At the DFT (PBEsol) level, TaNbC₂ (space group #187) (uniaxially strained by +3% along [11-20], zero transverse strain) (remark: doubtful) shows a strain-induced change in total energy of 11.07 meV/atom.
At the DFT-LDA level, WMoN₂ (space group #194) (+2% strain applied along the [1-100] axis) shows an average volume per atom of 10 Å³/atom.
At the PBE+D3(BJ) level, Hg3S2Se (space group C2) shows a calculated min. direct gap of 0.887 eV.
According to HSE06@PBE, GeSi3C4 (space group P3m1) has a calculated min. direct gap of 4.366 eV.
According to DFT-LDA, LiZrNbCu (space group #25) has an average DOS within approximately ±0.2 eV of the Fermi level of 0.776 states/eV per atom.
According to GFN1-xTB (tight binding), BiTe (space group P-3m1) (-1% biaxial strain in the (0001) plane) has an average volume per atom of 31 Å³/atom. In experiments on unstrained BiTe (P-3m1), the volume is 33.94 Å³/atom (diffraction).
According to DFT (PBEsol), YSc₂AlN₄ (space group #119) ((001) biaxial strain, ε = +1.5%) (remark: doubtful: the gap is so narrow that the bands may be inverted) has a hole effective mass (harmonic mean over directions) of 0.385 mₑ.
According to DFT (PBE), AgCrSe₂ (space group #160) ((0001) biaxial strain, ε = +1%) has a strain component in the direction normal to (0001) of -0.800 %.
According to r2SCAN meta-GGA, ThPd₂Si₂ (space group #139) (under biaxial strain of +2.4% in the (001) plane, other dimensions fixed) (remark: without LO-TO splitting) has a highest Γ-point phonon frequency of 375 cm⁻¹.
At the DFT-LDA level, KSn₂SbF₂ (space group #187) (under an applied pressure of 2 GPa) shows an average DOS within approximately ±0.2 eV of the Fermi level of 0.123 states/eV per atom.
At the DFT (PBE) level, InN shows an a of 3.583 Å, a c of 5.791 Å, a mass per unit volume of 6.646 g/cm^3, a mean nearest-neighbor separation of 2.184 Å and a shortest In–X distance (X any atom) of 2.184 Å. In experiments on InN (P63mc), a = 3.545, c = 5.703 Å (wurtzite, 298 K) and the density is 6810 kg/m³, or 6.81 g/cm³ (wurtzite, 300 K).
At the DFT (PBEsol) level, RuSi2 (space group Fm-3m) (on the lattice of CoSi2) shows a mean nearest-neighbor separation of 2.306 Å and an average distance from the Ru site to its 8 nearest neighbors of 2.306 Å.
According to DFT-LDA, PbCdSe₂ (space group #8) (remark: doubtful) has a ΔEf of -0.3 eV per atom.
According to rVV10, Ga₂AlBN₄ (space group #8) (remark: without LO-TO splitting) has a highest Γ-point phonon frequency of 1158 cm⁻¹.
At the SevenNet-l3i5 (machine-learned potential) level, BaSrRu₂O₆ (space group #38) (remark: without LO-TO splitting) shows a highest Γ-point phonon frequency of 549 cm⁻¹.
According to r2SCAN meta-GGA, bcc Fe (space group Im-3m) has an average DOS within approximately ±0.2 eV of the Fermi level of 0.750 states/eV per atom, an avg. Fermi velocity vF of 4.445 10⁵ m/s, a degree of spin polarisation around EF of -67.00 %, a polycrystalline shear modulus in the Voigt-Reuss-Hill approximation of 66.05 GPa, an E_Hill of 176.5 GPa and a C11 of 227.3 GPa. In experiments on it, the shear modulus is 83 GPa (bcc), the Young's modulus is 210 GPa (welded) and the C11 is 234 GPa (single crystal, 300 K).
According to GFN1-xTB (tight binding), GeSi2N4 (space group Pm) (+1.5% biaxial strain in the (100) plane) has an average volume per atom of 12 Å³/atom.
According to PET-OMat-S (machine-learned potential), VO₂(R) (remark: doubtful: it relaxed to a cell whose proportions differ from the given one's by over 8%) has an average volume per atom of 10 Å³/atom. As measured, it has a volume of 9.77 Å³/atom (diffraction).
At the PW91 level, LiAg₂Sn (space group #221) (remark: doubtful) shows an average DOS within approximately ±0.4 eV of the Fermi level of 0.219 states/eV per atom.
According to DFT-LDA, WNbVSi₆ (space group #3) (remark: doubtful: the k-mesh, or the interpolation on it, may be too coarse) has an average DOS within approximately ±0.2 eV of the Fermi level of 0.379 states/eV per atom.
According to PET-OMat-S (machine-learned potential), GeSiO₄ (space group #216) has a vL (polycrystal) of 8.739 km/s, a speed of sound (shear waves, polycrystal) of 4.152 km/s and an elastic-constant Debye temperature TD of 519.6 K.
According to PBE0, zinc blende BP ((111) biaxial strain, ε = -3%) has a calculated min. direct gap of 4.490 eV. Experiment gives BP (F-43m) a smallest direct gap of 4.25 eV (film, photo- and electroreflectance).
According to DFT (PBEsol), Ag₃Al (space group #139) has an average DOS within approximately ±0.2 eV of the Fermi level of 0.313 states/eV per atom and an avg. Fermi velocity vF of 10.50 10⁵ m/s.
At the PET-MAD-S 1.6 (machine-learned potential) level, In₂GaAlSb₄ (space group #156) ((0001) biaxial strain, ε = -2.4%) shows an average volume per atom of 31 Å³/atom.